First-principles data

Calculations on Na3MnTi2S6 (P-1) with r²SCAN shifted to the HSE06 gap yield an index of refraction at 54° to the b-axis for a wavelength of 589 nm of 2.89, a n at 589 nm along the indicatrix axis 27° from the crystallographic c axis of 2.71 and a refractive index n at 21° from [100] (λ = 589 nm) of 3.05. With r²SCAN+rVV10 shifted to the HSE06 gap, we obtain for BaGe2As2 (P42mc) a theoretical absorption onset relative to the band gap of 0.87 eV, an energy at which direct absorption first reaches 10 per micrometre of 1.79 eV, an absorption coefficient at 589 nm from direct transitions of 17 per μm and a η_max of an ideal 0.5 μm thick solar cell (direct transitions only) of 11.2 %. With r2SCAN, we obtain for BaAgZn3 (Fmm2) a plasma frequency of 4.34 eV, an rms band velocity at the Fermi level of 5.69 ×10⁵ m/s, a figure of merit ρ_0λ of 17.1 ×10⁻¹⁶ Ω m², a minimum plasma frequency of 3.50 eV, a maximum plasma frequency of 4.91 eV and a ρ_0λ along the best axis of 13.6 ×10⁻¹⁶ Ω m². With r2SCAN, we obtain for CuNiSe4 (P21/c) a NN Se–Se separation of 2.36 Å, a Ni–Se nearest-neighbor distance of 2.51 Å and a Cu–Se nearest-neighbor distance of 2.55 Å. As measured, TiOBr (Pmmn) has a volume of 18.77 Å³/atom (diffraction). With r²SCAN+U+rVV10, we obtain for TiOBr (Pmmn) a cell volume per atom of 18.9 Å³/atom. Calculations on Ca2In8Ga (P4/mmm) with r2SCAN (remark: metallic, and in good metals electrons carry most of the heat) yield a K/G of 4.21, a P-wave velocity V_P of 3.00 km s⁻¹, a transverse sound velocity of 1.28 km s⁻¹, a Debye-averaged speed of sound of 1.44 km s⁻¹, a Debye temperature θ_D of 145 K and a κ_ph,min of 0.35 W/m-K. Calculations on C8H10Cl2MnN4O2 (C2/c) with r²SCAN+rVV10 yield a m_e* (DOS) of 5.2 m0, a N_C (300 K) of 3e+20 cm⁻³, an E(next same-spin CB) − E(lowest CB) of 0.07 eV, a hole density-of-states effective mass of 19 m0, a valence-band effective DOS at 300 K of 2e+21 cm⁻³ and an E(VB) − E(VB−1) in the spin channel of the valence-band maximum of 0.13 eV. Experimentally, ZrO2 (monoclinic, P21/c) has a formation enthalpy of -1101 kJ/mol. Calculations on ZrO2 (Pnma) with r2SCAN yield an E_f of -3.71 eV per atom. With r2SCAN, we obtain for CaZn (Cmcm) an absorption cross section per particle volume (C_abs/V) for a small sphere immersed in water, 400 to 700 nm of 46 μm²/μm³ and an absorption cross section per particle volume (C_abs/V) for a small sphere immersed in water, 700 to 1350 nm of 3.8 μm²/μm³. Calculations on Cm2Rh3Cu (R-3m) with r2SCAN yield a V_zz(Rh) of -8.80 ×10²¹ V/m², an electric field gradient asymmetry η at the rhodium nucleus of 0.48, a V_zz(Cu) of -4.41 ×10²¹ V/m², an electric field gradient asymmetry η at the copper nucleus of 0.00, a magnitude of the Cu quadrupole coupling constant of 23.5 MHz and a highest nuclear quadrupole resonance frequency of copper of 11.7 MHz. With r2SCAN, we obtain for Ti4Rh2N (Fd-3m) a density of electronic states at ε_F of 1.03 per eV per atom. With r²SCAN+rVV10, we obtain for Cs2Ga6Ge3S14 (P-3m1) a m_e* in the ab plane of 0.33 m0 and an electron mass parallel to the c-axis of 45 m0. With HSE06, we obtain for C8H24F6N2Tc (R-3) a theoretical minimum direct energy gap of 5.90 eV. Calculations on ScTaC2 (R-3m) with r2SCAN yield a V_zz(Sc) of 0.39 ×10²¹ V/m², an electric field gradient asymmetry η at the scandium nucleus of 0.00, a magnitude of the Sc quadrupole coupling constant of 2.05 MHz, a highest nuclear quadrupole resonance frequency of scandium of 0.440 MHz, a V_zz(Ta) of -7.07 ×10²¹ V/m² and an electric field gradient asymmetry η at the tantalum nucleus of 0.00. Calculations on Zr3SBr7 (P3m1) with r²SCAN+rVV10 shifted to the HSE06 gap yield a theoretical absorption onset relative to the band gap of 0.13 eV, an energy at which direct absorption first reaches 10 per micrometre of 1.66 eV, an absorption coefficient at 589 nm from direct transitions of 5.9 per μm and a η_max of an ideal 0.5 μm thick solar cell (direct transitions only) of 27.6 %. Calculations on BaCu3In2 (Cmcm) with r2SCAN yield a ⟨V_Bader⟩(Ba) of 27.8 Å^3, a ⟨V_Bader⟩(Cu) of 19.0 Å^3 and a ⟨V_Bader⟩(In) of 22.6 Å^3.